Calculated properties

formula  symmetry  case  theory  remark  computed energy gap [eV]  measured
HgYCsSe₃  Cmcm  structure relaxed with r2SCAN+rVV10  HSE06 with spin-orbit coupling  -  2.3  band gap = 2.54 eV (orthorhombic, single crystal, (001) face, measured on (001) crystal face)
linnaeite (Co₃S₄)  -  -  B3LYP  -  2.1  -
perovskite GaNdO₃  -  -  GGA-PBEsol  4f levels left out  3.8  band gap = 3.8 eV (single crystal)
B20 FeGe  P213  -  r²SCAN  -  0.0  band gap = 0 eV (a metal, no gap)
SnGa₄Se₇  Pc  structure relaxed with r2SCAN+rVV10  G0W0@r²SCAN, plus r²SCAN's shift by spin-orbit coupling  -  3.0  band gap = 2.55 eV (monoclinic, single crystal)
W₂YbLiO₈  P2/c  -  B3LYP  -  4.0  -
NaI  Fm-3m  -  LAK  -  4.5  band gap = 5.9 eV
skutterudite RhSb₃  -  r2SCAN-optimized structure  mBJ  -  0.0  -